{"compound": "TaZrS4", "space_group": "P-6m2, hexagonal", "system": "using the TaMoS4 cell parameters", "method": "PBE+D3(BJ)", "D(E) averaged from about 0.2 eV below to about 0.2 eV above E_F [states/eV per atom]": 0.414}
{"compound": "ordered BaSnSe1.5Te1.5", "space_group": "P-6m2, hexagonal", "system": "at p = 2 GPa", "method": "LAK", "remark": "doubtful", "D(E) averaged from about 0.2 eV below to about 0.2 eV above E_F [states/eV per atom]": 0.329}
{"compound": "face-centered cubic Rh", "system": "at p = 5 GPa", "method": "PBE", "D(E) averaged from about 0.2 eV below to about 0.2 eV above E_F [states/eV per atom]": 1.326, "Fermi velocity averaged over the Fermi surface [10⁵ m/s]": 6.006}
{"compound": "MnFePt4Al2", "space_group": "R-3m, rhombohedral", "method": "PBEsol", "D(E) averaged from about 0.2 eV below to about 0.2 eV above E_F [states/eV per atom]": 0.775, "electron spin polarization in an energy window around E_F [%]": -46.41, "maximum atom-resolved spin moment [Bohr magnetons]": 3.711}
{"compound": "CoAu2Ag", "space_group": "C2/m", "system": "+1.6% uniaxial strain along [100], other dimensions held", "method": "revPBE", "D(E) averaged from about 0.2 eV below to about 0.2 eV above E_F [states/eV per atom]": 0.935, "Fermi velocity averaged over the Fermi surface [10⁵ m/s]": 2.946, "electron spin polarization in an energy window around E_F [%]": -69.75, "maximum atom-resolved spin moment [Bohr magnetons]": 1.820}
{"compound": "cubic LaFeO3", "space_group": "Pm-3m, cubic", "system": "at p = 2 GPa", "method": "PBE", "D(E) averaged from about 0.2 eV below to about 0.2 eV above E_F [states/eV per atom]": 0.446, "electron spin polarization in an energy window around E_F [%]": -52.14, "maximum atom-resolved spin moment [Bohr magnetons]": 2.625, "measured": "LaFeO3 (Pnma) at ambient pressure: ordered moment = 4 μB (for Fe, 290 K, neutron powder diffraction)"}
{"compound": "Ca2TiCrO6", "space_group": "P4/mmm, tetragonal", "method": "PBEsol", "D(E) averaged from about 0.2 eV below to about 0.2 eV above E_F [states/eV per atom]": 0.262, "electron spin polarization in an energy window around E_F [%]": 99.73, "maximum atom-resolved spin moment [Bohr magnetons]": 1.778}
{"compound": "AuBiSe2", "space_group": "P3m1", "method": "PBE", "D(E) averaged from about 0.2 eV below to about 0.2 eV above E_F [states/eV per atom]": 0.252, "Fermi velocity averaged over the Fermi surface [10⁵ m/s]": 4.021}